DFT results

Cl3V (space group R-3, rhombohedral) was studied in r2SCAN+rVV10, where its computed minimum direct band gap equals 0.55 eV. Experiment gives Cl3V (R-3) a band gap of 2.08 eV (film, 1 layer, 4.3 K, scanning tunnelling spectroscopy). α-AlNaO2 was studied in hybrid DFT (HSE06), where its computed minimum direct band gap equals 6.86 eV. Within PET-MAD, a CuScSn(10-12) slab (space group P6_3mc, hexagonal) is found to have an ETS for H2 dissociation (relaxed and evaluated with an ML potential) of -0.24 eV, a ΔE_ads of undissociated H2 (relaxed and computed with an ML potential) of -0.31 eV and a H2 dissociation final-state energy EFS (adjacent fragments, ML potential energies and geometries) of -1.32 eV. Within DFT (r2SCAN), PaSeSi (space group P4/nmm, tetragonal) is found to have a heat of formation of -1.05 eV atom⁻¹. an AlCaIr(101) slab (space group Pnma, orthorhombic) was studied in DFT (PBE), where its surface energy γ equals 0.88 J/m². cubic perovskite H3LiSr was studied in DFT (r2SCAN), where its high-frequency dielectric constant ε∞ (r2SCAN) equals 4.28. F6NiZn (space group P2_1/c, monoclinic) was studied in hybrid DFT (HSE06), where its computed minimum direct band gap equals 3.66 eV. GdPdSb (space group P6_3mc, hexagonal) was studied in DFT (r2SCAN) (remark: the magnetic order is undecided), where its magnetic moment per atom equals 0.00 Bohr magnetons per atom. β-MoGe2 (space group I4/mmm) was studied in DFT (PBE), where its magnetic moment per atom equals 0.00 Bohr magnetons per atom. Interstitial He in Ti7N8 (space group Fm-3m) was studied in DFT (r2SCAN), where its He binding energy (one added atom) equals -1.10 eV, its relaxation volume of one He interstitial equals 2.1 Å³ and its change in total magnetic moment of the cell on adding one He atom equals 0.00 μB. Ge2Ni2Tm (space group I4/mmm, tetragonal) was studied in DFT (PBEsol), where its volume per atom equals 15.3 A^3/atom. Cu2GeS4Zr (space group P3m1, trigonal) was studied in DFT (PBE), where its mass density equals 4.61 g/cm³, its energy relative to competing phases equals 124 meV atom⁻¹, its cohesive energy (E_coh) equals 4.29 eV atom⁻¹ and its N(EF) equals 0.47 per eV per atom. GaP with 5×10¹⁶ cm⁻³ Zn at +0.52% strain was studied in VASP (r2SCAN), where its Eb equals 53.6 meV, its root mean square (RMS) radius equals 2.14 nm and its freeze-out temperature Tf equals 162 K. Within DFT (PBEsol), ErO3PbTl (space group Pnma, orthorhombic) is found to have a heat of formation of -2.02 eV atom⁻¹. A (101) slab of linzhiite (FeSi2) was studied in DFT (PBE), where its carbon adatom adsorption energy Ead at the PBE level equals 2.87 eV, its oxygen adatom adsorption energy Ead at the PBE level equals -0.74 eV and its adsorption energy difference, C minus O (DFT-PBE) equals 3.61 eV. Within r2SCAN+rVV10, a Te2TlZr(01-18) slab (space group R3m, rhombohedral) is found to have a surface energy γ of 0.45 J/m². the −0.8%-strained Pt/Co3/Ag1 heterostructure was studied in spin-polarised PBEsol, where its WF equals 4.61 eV. Within a learned potential, on slabs that it relaxed and DFT didn't, S2TlTm (space group R-3m, rhombohedral) is found to have an area-weighted surface energy of the Wulff shape (MLIP-relaxed slabs, no DFT relaxation) of 0.46 J/m², a Wulff area fraction of the main facet family from slabs relaxed with a machine-learning potential but not with DFT of 43 %, a flatness of the Wulff construction from slabs optimized with a machine-learned interatomic potential and not with DFT of 1.96, an equilibrium morphology elongation (slabs optimised with an ML potential, not with DFT) of 1 and a Wulff shape sphericity (MLIP-relaxed slabs, no DFT relaxation) of 0.83. Within HSE (33% exact exchange), a cubic GaN crystal with 10^16 magnesium atoms per cubic centimeter, grown at 1000 °C and anion share 1 in a hydrogen ambient of 10^−1 bar and subsequently heat-treated at 615 °C (remark: hydrogen from H2 or its compound with the anion, whichever gives it the lower chemical potential) is found to have an acceptor level measured from the valence-band edge of 0.351 eV. Within RPBE, the (001) surface of TaPt5Si (space group P4/mmm) is found to have a RPBE ΔE_ads(*H) of -0.21 eV, an E_ads of CO (RPBE) of -0.38 eV and a difference in adsorption energy (H minus CO) calculated with the RPBE functional of 0.17 eV. Within DFT (PBEsol), Ge4MgO18TeZn6 (space group P3, trigonal) is found to have a magnetic moment per atom of 0.00 Bohr magnetons per atom. SrHBr (space group P4/nmm) was studied in a calculation of Eu²⁺'s light (r2SCAN+U ΔSCF and a learned potential's force constants), where its spectral width of Eu(II) luminescence at 300 K equals 359 meV. Within DFT (r2SCAN), ScTeYZr3 (space group Cmcm, orthorhombic) is found to have a heat of formation of -0.48 eV atom⁻¹. BaGe3Pt (space group I4mm, tetragonal) was studied in r2SCAN+rVV10, where its magnetic moment per atom equals 0.00 Bohr magnetons per atom.